Task: estimate the PBEsol result for ordered In<sub>0.75</sub>Ga<sub>0.25</sub>P (P-43m, #215).
Answer: average electron effective mass 0.06 m0

Task: estimate the PBEsol result for cubic lanthanum dihydride (-1.5% (001) biaxial strain).
Answer: volume 14.4 Å3/atom
Experimentally, unstrained LaH2 (Fm-3m) has a volume of 15.17 Å³/atom (diffraction).